- fluorite-type terbium dioxide, explicit 4f valence electrons: HSE06 computed Eg^dir 2.66 eV [expt.: band gap = 2.0 eV (fluorite, powder, diffuse reflectance)]
- Cu2CoSnS4 (I-42m): B3LYP computed Eg^dir 1.84 eV
- delafossite copper aluminum oxide (R-3m, No. 166): r2SCAN+D3 computed Eg^dir 2.84 eV
- dolomite (calcium magnesium carbonate): rVV10 computed Eg^dir 5.41 eV
- LiGdF4 (I41/a): HSEsol computed Eg^dir 10.03 eV
- SrMg3SiN4 (I41/a), on the r2SCAN structure: r2SCAN0 computed Eg^dir 5.19 eV
- zinc antimonate (ZnSb2O6) (P4_2/mnm, No. 136), at the r2SCAN geometry: an optimally tuned hybrid with spin-orbit coupling computed Eg^dir 3.48 eV [expt.: band gap = 3.35 eV (powder, UV-vis diffuse reflectance)]
- CaCl2-type calcium bromide (Pnnm, No. 58): HSE06 computed Eg^dir 5.87 eV